Computed values

formula, space group, case, theory, remark, result, lab value
AlSiCN, Pmc21, -, r2SCAN, -, K0 219 GPa, -
K3Cu2MgF9, Cmcm, -, r2SCAN, -, mean atomic volume 12.9 Å³/atom, -
Hf3O3N2, R-3m, -, HSE06, -, mean atomic volume 11.5 Å³/atom, -
Pb3MoO6, Cmc21, -, HSE06, -, calculated energy band gap 3.80 eV, -
Na4Ca4Mn8Sn3Sb5, P4mm, -, r2SCAN, -, largest site-resolved magnetic moment 4.13 μB; saturation magnetic polarisation Js 0.00 T; unsigned degree of spin polarisation at EF 0.00 %; energetic preference for ferromagnetism over the lowest-lying alternative ordering -227 meV per magnetic atom, -
Mg3ZnInAsSe4, R3m, -, r2SCAN, -, crystal density 4.09 g/cm^3; E_hull (compound itself excluded from the hull) 28 meV per atom; cohesive energy 3.30 eV atom⁻¹, -
(C2H6)(CH4)(HCl)2(PClF2), P1, (210) face, r2SCAN+rVV10, perhaps lowered by a distortion, surface energy 0.08 J/m^2, -
Ta3W2B12, Immm, -, r2SCAN, -, formation energy from the elements -0.50 eV atom⁻¹, -
IrPTe, Pbca, -, HSEsol, -, "calculated smallest direct band-gap energy Eg,dir 1.70 eV; crystal density 10.64 g/cm^3; E_hull (compound itself excluded from the hull) 40 meV per atom", -
PdPtCu6, Fm-3m, spin-orbit: if heavy, "the Boltzmann equation for a metal (r2SCAN, scaled by Ziman's formula, with PBEsol's spin-orbit correction)", -, "electrical resistivity due to phonon scattering at 77 K in the Ziman approximation, using r2SCAN with any correction for spin-orbit interaction 0.66 μΩ-cm", -
BaMgPdPtO6, P-31m, -, r2SCAN, -, crystal density 6.28 g/cm^3; E_hull (compound itself excluded from the hull) 23 meV per atom; cohesive energy 4.67 eV atom⁻¹, -
La2CrO6, C2/c, -, r2SCAN+U, -, mean atomic volume 14.2 Å³/atom, volume = 14.26 Å³/atom (diffraction)